First-principles data

At the PET-OMat-S+D3(BJ) (machine-learned potential) level, HoCsS2 (R-3m) (remark: not the ground state) shows a cell volume per atom of 28 A^3/atom. According to r2SCAN meta-GGA, TiIr2Cu (P4/mmm) has a cell volume per atom of 14 A^3/atom. At the HSE06 hybrid DFT level, HfTiN (P2/m) shows a cell volume per atom of 14 A^3/atom. At the PET-OMat-S (machine-learned potential) level, CaCoAuGe2 (I-4m2) shows a cell volume per atom of 19 A^3/atom. According to WC, NaCl-type mercuric sulfide has a cell volume per atom of 20 A^3/atom. In experiments on HgS (F-43m), the volume is 25.05 Å³/atom (diffraction). At the PET-OMat-S (machine-learned potential) level, LaAgCdP2 (P3m1) shows a cell volume per atom of 23 A^3/atom. At the r2SCAN meta-GGA level, Rb2Al2BiAsH2 (Pc) (2 + 2 superlattice) shows a cell volume per atom of 26 A^3/atom. At the revTPSS level, Sn2Ge2SeSTe2 (Pm) (m/n superlattice, m = 1, n = 1) shows a cell volume per atom of 26 A^3/atom. At the GFN1-xTB (tight binding) level, delta′-dititanium nitride (I4_1/amd) shows a cell volume per atom of 12 A^3/atom. In experiments on it, the volume is 12.58 Å³/atom (diffraction). At the MACE-MPA-0 (machine-learned potential) level, Hg2Cd2S2TeSe (R3m) (2 + 2 superlattice) shows a cell volume per atom of 30 A^3/atom. At the HISS level, nickel digermanide (NiGe2) (Pnnm) shows a cell volume per atom of 15 A^3/atom. According to PET-OMat-S (machine-learned potential), HfVNi2Ge2 (Pmm2) (m/n superlattice, m = 1, n = 1) has a cell volume per atom of 14 A^3/atom.